DFT results

## vulcanite CuTe in Pmmn
r2SCAN+D3(BJ) results
atomic volume: 22 Å³ per atom
experimental value: volume = 22.45 Å³/atom (diffraction)

## InBN2 in P-4m2, No. 115, -1.5% uniaxial strain along [001]
mBEEF results
atomic volume: 10 Å³ per atom